Computed values

orthorhombic CsUZrTe5 (Pmma), +0.75% shear strain between [001] and [010] by HISS => largest spin moment on one atom 2.069 μB
tetragonal Li2MnGeSe4 (I-42m), spins parallel by r²SCAN50 => largest spin moment on one atom 4.476 μB
hexagonal DyCu3B2 (P6/mmm) by PBEsol+SOC => largest spin moment on one atom 4.635 μB, largest orbital moment on one atom, in size 2.514 μB
trigonal NpH3 (neptunium trihydride) (P-3m1) by HSE12 (remark: doubtful: the result may have an error that comes from the set-up or the analysis) => largest spin moment on one atom 2.801 μB
NiAlCl6 (C2/m), +4.5% biaxial strain in the (100) plane by HSEsol => largest spin moment on one atom 1.017 μB
rhombohedral Sr2MnBr6 (R-3) by Hartree-Fock => largest spin moment on one atom 4.741 μB
trigonal CsCuIrCl6 (P312) by LDA => largest spin moment on one atom 0.398 μB
M-gadolinium tantalate by HLE17 => largest spin moment on one atom 6.661 μB
hexagonal CuCrO2 (cuprous chromite) (P63/mmc) by HSE06 => largest spin moment on one atom 2.892 μB; vs experiment: CuCrO2 (R-3m): ordered moment 2.8 μB (single crystal, for Cr, 5 K, neutron diffraction)
tetragonal LaFeO3 (lanthanum ferrite) (P4mm) by MGGAC => largest spin moment on one atom 4.018 μB; vs experiment: LaFeO3 (orthorhombic perovskite, Pnma): ordered moment 4.6 μB (for Fe)
rhombohedral Tl4MnSnF12 (R-3m), at 6 GPa by PBEsol => largest spin moment on one atom 2.624 μB
K2CuC2O6 (Fdd2), at 9 GPa by r²SCAN+D3(BJ) => largest spin moment on one atom 0.665 μB
In2VF6 (C2/m), spins ferromagnetic by BLYP => largest spin moment on one atom 0.992 μB
tetragonal MoAlOF2 (P4/mmm), on the lattice of MoInOF2 by vdW-DF-cx (remark: doubtful) => largest spin moment on one atom 0.000 μB
rhombohedral H6VO3F3 (R3m), at 3 GPa by r²SCANh => largest spin moment on one atom 1.867 μB
rhombohedral Cu2RhCl6 (R-3) by HSE06+D3(BJ) => largest spin moment on one atom 0.343 μB
monoclinic Fe7Si2O12 (C2/c) by HSE06 => largest spin moment on one atom 4.013 μB
monoclinic ScVTa2O8 (P2), +1.5% biaxial strain in the (001) plane by r2SCAN => largest spin moment on one atom 1.833 μB, energy relative to the unstrained cell 4.958 meV/atom, mean in-plane stress, positive in tension 4.892 GPa
tetragonal CrNi6Bi (P4/mmm) by r2SCAN => largest spin moment on one atom 2.877 μB
tetragonal Na3MoO4 (I-42m) by HSE06 => largest spin moment on one atom 0.700 μB
triclinic C14H26NiO6 (P-1) by LDA+U => largest spin moment on one atom 1.768 μB
C8H24Cl2CuN4O8 (P-1) by TM => largest spin moment on one atom 0.559 μB
monoclinic Mg2MnIBr5 (Cm), spins alternating (110) planes by r²SCAN+rVV10 => largest spin moment on one atom 4.593 μB, energy relative to the ferromagnetic start -0.08 meV per Mn atom
trigonal Sr2CoZnO2S2 (P3m1) by PBEsol => largest spin moment on one atom 2.240 μB
monoclinic C16H28CuN2O2 (C2/c), -2.25% biaxial strain in the (100) plane, other dimensions held by rVV10 => largest spin moment on one atom 0.540 μB, energy relative to the unstrained cell 0.522 meV/atom, mean in-plane stress, positive in tension -0.644 GPa
hexagonal VNi7 (P-6m2), on the lattice of HfNi7 by HSE06 => largest spin moment on one atom 1.120 μB
trigonal HfTiVTe6 (P3m1) by HSE06+D3(BJ) => largest spin moment on one atom 1.853 μB
KNaPuCl6 (Cm) by optB86b-vdW+U => largest spin moment on one atom 4.342 μB
tetragonal Sr2CrTaO6 (P4/mbm), spins alternating (100) planes by r2SCAN => largest spin moment on one atom 2.722 μB, energy relative to the ferromagnetic start -126.3 meV per Cr atom
C12H12F4CuN2 (P-1) by HSE06+D3(BJ) => largest spin moment on one atom 0.798 μB
cubic MgNbFeAl (F-43m), on the lattice of MgNbRuAl by N12 => largest spin moment on one atom 0.158 μB, Poisson's ratio (Hill average) 0.305, longitudinal speed of sound in a polycrystal 5.536 km/s, transverse speed of sound in a polycrystal 2.934 km/s, elastic Debye temperature 392.7 K
L12 MnPt3, spins up-up-down-down by PBEsol => largest spin moment on one atom 3.640 μB, density of states within about 0.4 eV of the Fermi level 0.843 states/eV per atom; vs experiment: MnPt3 (Pm-3m): ordered moment 3.6 μB (for Mn, 77 K, neutron diffraction with magnetization)